Formula, Symmetry, System, Functional, Result, experimental value
LaPdGa, Imm2, -, DFT (r2SCAN), lattice parameter along the a axis 4.522 Å; unit-cell parameter b 7.475 Å; cell length c 7.803 Å; mass per unit volume 7.934 g/cc; average nearest-neighbour interatomic distance 2.803 Å, -
titanium monofluoride, R-3m, -, r2SCAN+D3(BJ), lattice parameter along the a axis 2.945 Å; cell length c 20.58 Å; mass per unit volume 4.311 g/cc; average nearest-neighbour interatomic distance 2.091 Å; shortest F–neighbor distance in the first coordination shell 2.091 Å; longest F–neighbour distance in the first coordination sphere 2.091 Å, -
In3Ga3AlAs7, R3m, -, DFT-PBEsol, lattice parameter along the a axis 4.132 Å; cell length c 71.07 Å; mass per unit volume 5.239 g/cc; average nearest-neighbour interatomic distance 2.496 Å, -
PbGe2STe2, Cm, -, DFT-PBEsol, lattice parameter along the a axis 7.208 Å; unit-cell parameter b 4.161 Å; cell length c 10.45 Å; mass per unit volume 6.779 g/cc; average nearest-neighbour interatomic distance 2.829 Å; Pb–neighbour distance averaged over the 3 closest atoms 2.818 Å, -
SiS, Cmc21, +2% biaxial strain in the (010) plane, rVV10, lattice parameter along the a axis 3.423 Å; unit-cell parameter b 13.17 Å; cell length c 4.053 Å; mass per unit volume 2.186 g/cc; average nearest-neighbour interatomic distance 2.194 Å; shortest S–neighbor distance in the first coordination shell 2.194 Å, unstrained SiS (phase not stated): density = 1.85 g/cm³
Na2SiTeO6, R3, -, DFT (r2SCAN), lattice parameter along the a axis 4.982 Å; cell length c 15.87 Å; mass per unit volume 4.348 g/cc; average nearest-neighbour interatomic distance 1.911 Å, -
Si3C2, Cm, -1.6% biaxial strain in the (001) plane, DFT (r2SCAN), lattice parameter along the a axis 17.68 Å; unit-cell parameter b 2.892 Å; cell length c 4.721 Å; mass per unit volume 3.080 g/cc; average nearest-neighbour interatomic distance 1.841 Å; shortest Si–neighbor distance in the first coordination shell 1.827 Å, -
ZrNi2Si2, I4/mmm, -2.25% biaxial strain in the (110) plane, DFT (r2SCAN), lattice parameter along the a axis 3.751 Å; cell length c 9.425 Å; mass per unit volume 6.637 g/cc; average nearest-neighbour interatomic distance 2.352 Å; shortest Ni–neighbor distance in the first coordination shell 2.231 Å; longest Ni–neighbour distance in the first coordination sphere 2.231 Å, "unstrained ZrNi2Si2 (I4/mmm): a = 3.75, c = 9.68 Å (diffraction)"
iodine monobromide, P21/c, -, rVV10, lattice parameter along the a axis 12.09 Å; unit-cell parameter b 4.368 Å; cell length c 12.78 Å; mass per unit volume 4.701 g/cc; average nearest-neighbour interatomic distance 2.688 Å; β (conventional cell) 120.0 degrees, IBr (Cmc21): density = 4.41 g/cm³ (298 K)
PtAg5, P-62m, -, DFT (r2SCAN), lattice parameter along the a axis 4.974 Å; cell length c 4.726 Å; mass per unit volume 12.04 g/cc; average nearest-neighbour interatomic distance 2.845 Å, -
Ag2PbSnCl6, R3, -, DFT (r2SCAN), lattice parameter along the a axis 7.269 Å; cell length c 18.34 Å; mass per unit volume 4.479 g/cc; average nearest-neighbour interatomic distance 2.673 Å, -
Ag2Al2Se3Te, C2, -1% biaxial strain in the (001) plane, DFT (r2SCAN), lattice parameter along the a axis 12.52 Å; unit-cell parameter b 5.982 Å; cell length c 6.225 Å; mass per unit volume 5.095 g/cc; average nearest-neighbour interatomic distance 2.488 Å; shortest Al–neighbor distance in the first coordination shell 2.396 Å, -